Crystal	Symmetry	Case	Functional	Result	lab value
Ca₃(PO₄)₂ (TCP)	No. 148	-	a learned potential, harmonic, on a structure that the potential relaxed and DFT didn't	frequency of the softest zone-centre optic mode with a machine-learning interatomic potential (negative when imaginary) 70 1/cm; MLIP highest zone-center phonon frequency without the non-analytical correction 1123 1/cm; minimum phonon frequency over cell-doubling q-points with a machine-learned interatomic potential (negative values denote imaginary frequencies) -21 1/cm; largest imaginary phonon frequency from a machine-learning potential (given as negative, 0 if none) -21 1/cm; upper limit of the phonon spectrum predicted by an ML potential 1236 1/cm	Ca3(PO4)2 (R-3m): highest zone-centre phonon = 1095 cm⁻¹ (powder, Raman)
Zr(SO₄)₂ (zirconium sulphate)	No. 164	-	a learned potential, harmonic, on a structure that the potential relaxed and DFT didn't	frequency of the softest zone-centre optic mode with a machine-learning interatomic potential (negative when imaginary) 52 1/cm; MLIP highest zone-center phonon frequency without the non-analytical correction 1383 1/cm; minimum phonon frequency over cell-doubling q-points with a machine-learned interatomic potential (negative values denote imaginary frequencies) 61 1/cm; largest imaginary phonon frequency from a machine-learning potential (given as negative, 0 if none) 0 1/cm; upper limit of the phonon spectrum predicted by an ML potential 1436 1/cm; average phonon frequency from a machine-learning interatomic potential 527 1/cm	-
InPb₂AgS₄	No. 12	-	PET-MAD, harmonic (on a structure that the potential relaxed and DFT didn't)	frequency of the softest zone-centre optic mode with a machine-learning interatomic potential (negative when imaginary) 33 1/cm; MLIP highest zone-center phonon frequency without the non-analytical correction 264 1/cm; minimum phonon frequency over cell-doubling q-points with a machine-learned interatomic potential (negative values denote imaginary frequencies) -16 1/cm; largest imaginary phonon frequency from a machine-learning potential (given as negative, 0 if none) -16 1/cm; upper limit of the phonon spectrum predicted by an ML potential 266 1/cm	-
BeIrGdH₂	No. 194	element: H	a learned potential, harmonic, on a structure that the potential relaxed and DFT didn't	frequency of the softest zone-centre optic mode with a machine-learning interatomic potential (negative when imaginary) 85 1/cm; MLIP highest zone-center phonon frequency without the non-analytical correction 1963 1/cm; minimum phonon frequency over cell-doubling q-points with a machine-learned interatomic potential (negative values denote imaginary frequencies) 48 1/cm; largest imaginary phonon frequency from a machine-learning potential (given as negative, 0 if none) 0 1/cm; upper limit of the phonon spectrum predicted by an ML potential 1963 1/cm; average phonon frequency from a machine-learning interatomic potential 615 1/cm	-
Cu₈Sr₄P₁₅	No. 15	element: Sr	a learned potential, harmonic, on a structure that the potential relaxed and DFT didn't	frequency of the softest zone-centre optic mode with a machine-learning interatomic potential (negative when imaginary) 48 1/cm; MLIP highest zone-center phonon frequency without the non-analytical correction 467 1/cm; minimum phonon frequency over cell-doubling q-points with a machine-learned interatomic potential (negative values denote imaginary frequencies) 45 1/cm; largest imaginary phonon frequency from a machine-learning potential (given as negative, 0 if none) 0 1/cm; upper limit of the phonon spectrum predicted by an ML potential 467 1/cm; average phonon frequency from a machine-learning interatomic potential 220 1/cm	-
SnLa₂Se₄	No. 24	-	a learned potential, harmonic, on a structure that the potential relaxed and DFT didn't	frequency of the softest zone-centre optic mode with a machine-learning interatomic potential (negative when imaginary) 22 1/cm; MLIP highest zone-center phonon frequency without the non-analytical correction 179 1/cm; minimum phonon frequency over cell-doubling q-points with a machine-learned interatomic potential (negative values denote imaginary frequencies) 5 1/cm; largest imaginary phonon frequency from a machine-learning potential (given as negative, 0 if none) 0 1/cm; upper limit of the phonon spectrum predicted by an ML potential 206 1/cm; average phonon frequency from a machine-learning interatomic potential 113 1/cm	-
ZrPbBa₂O₆	No. 127	-	a learned potential, harmonic, on a structure that the potential relaxed and DFT didn't	frequency of the softest zone-centre optic mode with a machine-learning interatomic potential (negative when imaginary) 52 1/cm; MLIP highest zone-center phonon frequency without the non-analytical correction 788 1/cm; minimum phonon frequency over cell-doubling q-points with a machine-learned interatomic potential (negative values denote imaginary frequencies) 53 1/cm; largest imaginary phonon frequency from a machine-learning potential (given as negative, 0 if none) 0 1/cm; upper limit of the phonon spectrum predicted by an ML potential 789 1/cm; average phonon frequency from a machine-learning interatomic potential 275 1/cm	-
BiTl₄RbTe₂	No. 123	element: Rb	PET-MAD, harmonic (on a structure that the potential relaxed and DFT didn't)	frequency of the softest zone-centre optic mode with a machine-learning interatomic potential (negative when imaginary) 13 1/cm; MLIP highest zone-center phonon frequency without the non-analytical correction 105 1/cm; minimum phonon frequency over cell-doubling q-points with a machine-learned interatomic potential (negative values denote imaginary frequencies) -4 1/cm; largest imaginary phonon frequency from a machine-learning potential (given as negative, 0 if none) -11 1/cm; upper limit of the phonon spectrum predicted by an ML potential 105 1/cm	-
SrNiPbSn	Cmcm	-	PET-MAD, harmonic (on a structure that the potential relaxed and DFT didn't)	frequency of the softest zone-centre optic mode with a machine-learning interatomic potential (negative when imaginary) 17 1/cm; MLIP highest zone-center phonon frequency without the non-analytical correction 197 1/cm; minimum phonon frequency over cell-doubling q-points with a machine-learned interatomic potential (negative values denote imaginary frequencies) 14 1/cm; largest imaginary phonon frequency from a machine-learning potential (given as negative, 0 if none) 0 1/cm; upper limit of the phonon spectrum predicted by an ML potential 207 1/cm; average phonon frequency from a machine-learning interatomic potential 109 1/cm	-
Pb₂KSbTe₄	No. 12	-	a learned potential, harmonic, on a structure that the potential relaxed and DFT didn't	frequency of the softest zone-centre optic mode with a machine-learning interatomic potential (negative when imaginary) 24 1/cm; MLIP highest zone-center phonon frequency without the non-analytical correction 146 1/cm; minimum phonon frequency over cell-doubling q-points with a machine-learned interatomic potential (negative values denote imaginary frequencies) 17 1/cm; largest imaginary phonon frequency from a machine-learning potential (given as negative, 0 if none) 0 1/cm; upper limit of the phonon spectrum predicted by an ML potential 155 1/cm; average phonon frequency from a machine-learning interatomic potential 81 1/cm	-
KBSe₂	No. 15	element: K	a learned potential, harmonic, on a structure that the potential relaxed and DFT didn't	frequency of the softest zone-centre optic mode with a machine-learning interatomic potential (negative when imaginary) 9 1/cm; MLIP highest zone-center phonon frequency without the non-analytical correction 727 1/cm; minimum phonon frequency over cell-doubling q-points with a machine-learned interatomic potential (negative values denote imaginary frequencies) 27 1/cm; largest imaginary phonon frequency from a machine-learning potential (given as negative, 0 if none) 0 1/cm; upper limit of the phonon spectrum predicted by an ML potential 735 1/cm; average phonon frequency from a machine-learning interatomic potential 239 1/cm	-
RhSb	No. 194	-	PET-OMAD, harmonic (on a structure that the potential relaxed and DFT didn't)	frequency of the softest zone-centre optic mode with a machine-learning interatomic potential (negative when imaginary) 112 1/cm; MLIP highest zone-center phonon frequency without the non-analytical correction 226 1/cm; minimum phonon frequency over cell-doubling q-points with a machine-learned interatomic potential (negative values denote imaginary frequencies) -28 1/cm; largest imaginary phonon frequency from a machine-learning potential (given as negative, 0 if none) -28 1/cm; upper limit of the phonon spectrum predicted by an ML potential 239 1/cm	-
WGdH₉	No. 187	element: H	a learned potential, harmonic, on a structure that the potential relaxed and DFT didn't	frequency of the softest zone-centre optic mode with a machine-learning interatomic potential (negative when imaginary) -295 1/cm; MLIP highest zone-center phonon frequency without the non-analytical correction 2219 1/cm; minimum phonon frequency over cell-doubling q-points with a machine-learned interatomic potential (negative values denote imaginary frequencies) -283 1/cm; largest imaginary phonon frequency from a machine-learning potential (given as negative, 0 if none) -295 1/cm; upper limit of the phonon spectrum predicted by an ML potential 2219 1/cm	-
SnSc₂Se₄	No. 62	-	a learned potential, harmonic, on a structure that the potential relaxed and DFT didn't	frequency of the softest zone-centre optic mode with a machine-learning interatomic potential (negative when imaginary) 22 1/cm; MLIP highest zone-center phonon frequency without the non-analytical correction 302 1/cm; minimum phonon frequency over cell-doubling q-points with a machine-learned interatomic potential (negative values denote imaginary frequencies) 20 1/cm; largest imaginary phonon frequency from a machine-learning potential (given as negative, 0 if none) 0 1/cm; upper limit of the phonon spectrum predicted by an ML potential 316 1/cm; average phonon frequency from a machine-learning interatomic potential 147 1/cm	-
Li2InSn	Fm-3m	-	PET-MAD, harmonic (on a structure that the potential relaxed and DFT didn't)	frequency of the softest zone-centre optic mode with a machine-learning interatomic potential (negative when imaginary) 75 1/cm; MLIP highest zone-center phonon frequency without the non-analytical correction 296 1/cm; minimum phonon frequency over cell-doubling q-points with a machine-learned interatomic potential (negative values denote imaginary frequencies) -25 1/cm; largest imaginary phonon frequency from a machine-learning potential (given as negative, 0 if none) -25 1/cm; upper limit of the phonon spectrum predicted by an ML potential 327 1/cm	-
Be₂Pd₃La	No. 191	-	a learned potential, harmonic, on a structure that the potential relaxed and DFT didn't	frequency of the softest zone-centre optic mode with a machine-learning interatomic potential (negative when imaginary) 78 1/cm; MLIP highest zone-center phonon frequency without the non-analytical correction 526 1/cm; minimum phonon frequency over cell-doubling q-points with a machine-learned interatomic potential (negative values denote imaginary frequencies) 24 1/cm; largest imaginary phonon frequency from a machine-learning potential (given as negative, 0 if none) 0 1/cm; upper limit of the phonon spectrum predicted by an ML potential 554 1/cm; average phonon frequency from a machine-learning interatomic potential 223 1/cm	-